| Compound | Space group | Case | Method | Remark | Result | experiment |
|---|---|---|---|---|---|---|
| Ta2VMo | #225 | - | BEEF-vdW | - | elastic constant C44 56.64 GPa; Poisson's ratio (Hill average) 0.360; longitudinal speed of sound in a polycrystal 4.775 km/s; transverse speed of sound in a polycrystal 2.236 km/s; elastic Debye temperature 294.4 K | - |
| Ca2FeCo3Si4 | #21 | - | GGA-PBEsol | - | calculated band gap 0.00 eV | - |
| zinc aluminate spinel | #227 | -1.5% uniaxial strain along [111] | r²SCAN | - | energy relative to the unstrained cell 2.412 meV/atom; uniaxial stress, positive in tension -5.450 GPa | - |
| Al3NAs2 | I-4m2 | +3% biaxial strain in the (001) plane | r²SCAN | - | lattice constant a 3.837 Å; lattice constant c 14.77 Å; density 3.737 g/cm³; mean distance to the nearest neighbour 2.238 Å; shortest distance from As to its first shell of neighbours 2.411 Å; longest distance from As to its first shell of neighbours 2.417 Å | - |
| Ta3VRh4 | #139 | - | HSE12s | - | calculated band gap 0.00 eV | - |
| RbTl3In4Se4 | Cm | - | GGA-PBEsol | - | highest zone-centre vibration of the computed cell 176.2 cm⁻¹ | - |
| MnCo2Zn4 | #166 | - | HSE | - | magnetic moment 1.10 μB/atom | - |
| Al3AsSb2 | #119 | +3% uniaxial strain along [001], other dimensions held | RS-DDH | - | calculated smallest direct gap 1.325 eV | - |
| ordered Cd0.8Hg0.2Te | #160 | +4.5% shear strain between [11-20] and [0001] | MS-B86bl | - | calculated band gap 0.28 eV | unstrained Cd0.8Hg0.2Te (alloy, F-43m): band gap 1.05 eV (300 K, optical transmission) |
| InAlPSb | #25 | on the lattice of InGaPSb | r²SCAN | without LO-TO splitting | highest zone-center phonon 383 cm-1 | - |
| ZnHg3Se4 | R3m | - | B3LYP | - | calculated smallest direct gap 0.382 eV | - |
| SrTiPd2Al | #119 | - | PBEsol+DMFT | - | largest lasting moment of a d shell in the paramagnet 0.629 μB; largest instantaneous moment of a d shell 1.752 μB; mass enhancement of the quasiparticles 1.341 | - |
| Ta3N5 | Cmcm | - | r²SCAN | - | formation energy -1.30 eV/atom | formation enthalpy -849.8 kJ/mol (powder, high-temperature oxide melt drop solution calorimetry) |
| MgLi2SiTe4 | #121 | -1% uniaxial strain along [100] | GGA-PBEsol | - | energy relative to the unstrained cell 0.178 meV/atom; uniaxial stress, positive in tension -0.190 GPa | - |
| TiV2Mo | #216 | - | MS0 | - | density of states within about 0.2 eV of the Fermi level 1.771 states/eV per atom; mean Fermi velocity 3.571 10⁵ m/s | - |
| SnMoTe4 | #59 | - | r2SCAN+rVV10 | - | volume 29.0 Å³/atom | - |
| B2 YIr | - | - | PET-OMAD-S (machine-learned potential) | - | volume 19.4 Å³/atom | volume 19.65 Å³/atom (diffraction) |
| BaCuGe | #194 | - | PET-MAD-S 1.6 (machine-learned potential) | - | volume 25.9 Å³/atom | - |
| LiScPb2O6 | #146 | - | MACE-MPA-0 (machine-learned potential) | without LO-TO splitting | highest zone-center phonon 599 cm-1 | - |
| BaSrPCl | R3m | - | PBEsol+D3(BJ) | - | electron effective mass 0.43 m_e | - |
| MgAu2Al | #8 | - | GGA-PBEsol | - | volume 16.8 Å³/atom | - |
| Al5Sb3O3 | #25 | - | SCAN | - | volume 22.5 Å³/atom | - |
| Ga3SbN3As | #156 | - | DFT-LDA | - | volume 14.4 Å³/atom | - |
| 1T-niobium(IV) telluride | - | at 0.5 GPa | rVV10 | - | density of states within about 0.2 eV of the Fermi level 0.717 states/eV per atom; mean Fermi velocity 4.116 10⁵ m/s | - |
| MgAuIn | #216 | - | r²SCAN | without LO-TO splitting | highest zone-center phonon 206 cm-1 | - |
| Hf5Co3 | #123 | - | vdW-DF-cx | - | calculated band gap 0.00 eV | - |
| HfNH | F-43m | - | B1WC | - | lowest optical phonon at the zone centre (negative if imaginary) 401.8 cm⁻¹ | - |
| CaMgS2 | P4/mmm | - | PET-OMat-S (machine-learned potential) | - | elastic Debye temperature 493.6 K | - |
| ZrTiHf2O8 | #71 | on the lattice of ZrTiGe2O8 | GGA-PBEsol | - | calculated band gap 2.93 eV | - |
| rhombohedral boron monosulfide | - | - | DFT-LDA | - | calculated band gap 1.75 eV | optical gap 3.1 eV (rhombohedral (r-BS), powder, absorption onset at 400 nm, p-type, UV-vis absorption) |
| CuGaCl4 | I-4 | -1% biaxial strain in the (001) plane | r²SCAN | - | strain normal to the (001) plane 0.909 % | - |
| D019 MoCo3 | - | - | PET-OMat-S (machine-learned potential) | - | volume 11.4 Å³/atom | volume 11.69 Å³/atom (diffraction) |